Cu2GeSe4 in I-42m, (101) surface, 9.5 Å film by LDA → work function Φ 5.60 eV
Ge3Si3N8 in R-3m, neutral Ge vacancy (6-fold site), 28-atom cell by PBE → mean outward displacement of first-shell atoms from the defect site 0.071 Å, maximum host-atom displacement Δr_max 0.072 Å
wurtzite AlN in P63mc, (10-10) surface, 10.8 Å film by LAK → calculated band gap 3.08 eV [experimental value: bulk AlN (2H, P63mc): band gap 6.2 eV (300 K)]
rhombohedral In2PAs (11-20) surface in R3m, 4.3 Å slab by PBE → nearest-neighbor distance averaged over all atoms 2.549 Å, height difference between the highest and lowest nuclei in the film 2.828 Å, shortest interatomic distance 2.514 Å
orthorhombic In3PAs2 (010) surface in Imm2, 12.8 Å slab by optB88-vdW → E_vac − E_VBM 5.11 eV
tetragonal Al2NP (100) surface in P-4m2, 16.0 Å slab by PBE → calculated smallest direct gap 1.275 eV
B1 zirconium monocarbide by r2SCAN → density of states within about 0.4 eV of the Fermi energy 0.142 states/eV per atom
sphalerite (zinc(II) sulfide) by RPBE (remark: doubtful: it includes the strain energy of another functional's geometry) → formation enthalpy -0.74 eV/atom [experimental value: formation enthalpy -203 kJ/mol (zinc blende, 298 K)]
Pb2SeTe in P4mm, (110) surface, 9.5 Å film by LDA → electron affinity χ 4.34 eV
CaBaS2 in R-3m, (11-20) surface, 6.3 Å film by PBEsol → nearest-neighbor distance averaged over all atoms 2.847 Å, height difference between the highest and lowest nuclei in the film 4.436 Å, shortest interatomic distance 2.756 Å
zinc-blende iron mononitride (110) surface in F-43m, 16.2 Å slab by r2SCAN (remark: doubtful) → surface energy 1.79 J/m^2
rock-salt lithium chloride (110) surface, 5.4 Å slab by rSCAN (remark: doubtful: it includes the strain energy of another functional's geometry) → surface energy 0.44 J/m^2
Na4Cl3Br in Immm, Se substituting for Cl (site 1 of 2), under -0.75% of biaxial strain in the (100) plane, 8.33% Se by r2SCAN+rVV10 → calculated largest spacing between adjacent energy levels near the Fermi level 3.367 eV, calculated E_LUMO − E_HOMO 0.413 eV
YScInAlN4 in Pm by PBEsol → ρ_calc 5.931 g/cc, nearest-neighbor distance averaged over all atoms 2.227 Å, lattice parameter along the a axis 5.557 Å, lattice constant b 3.210 Å, unit-cell parameter c 10.56 Å, β (conventional cell) 99.76 degrees
copper, (001) thin film, thickness ≈ 14 Å, Co substituted for the outermost Cu by PBEsol → work function Φ 4.96 eV
NaMgF3 in Pnma, (001) surface, 5.4 Å film by PBEsol → E_vac − E_VBM 7.73 eV
rhombohedral LiScTeSe in R3m by PBEsol (remark: doubtful: the cell and its end members may not have kept one structure) → ΔH_mix relative to LiScTe2 (R3m) and LiScSe2 (R3m) 10.99 meV atom⁻¹
In2ScAlN4 in Cm, (010) surface, 6.9 Å film by r2SCAN → E_vac − E_VBM 5.09 eV
AuCuSn2, (010) thin film, ~11 Å slab cut parallel to {0001} of the hexagonal parent structure, with Pb occupying the outermost Sn sites by PBE → nearest-neighbor distance averaged over all atoms 2.684 Å, thickness t measured between outermost atomic centres 10.79 Å, distance from a substituent to the closest unsubstituted atom of the slab 2.838 Å
tetragonal ZnCdS2 in P-4m2 by LDA → compression modulus 76 GPa
CoNiAl2 in P21 by PBEsol → formation enthalpy -0.52 eV/atom
cubic BZO in Pm-3m, N atom occupying an O lattice site (NO), 16.7% N doping by r2SCAN → total magnetization of the cell 1 Bohr magnetons, largest on-site spin moment 0.719 Bohr magnetons
rock-salt ZrN in Fm-3m, (001) surface, 13.8 Å film by rVV10 → work function Φ 2.60 eV [experimental value: ZrN (Fm-3m): work function 3.9 eV]
bct Sn in I4/mmm by PET-OMAD-S (machine-learned potential) → volume per atom 26.2 Å³ per atom [experimental value: volume 29.51 Å³/atom (diffraction)]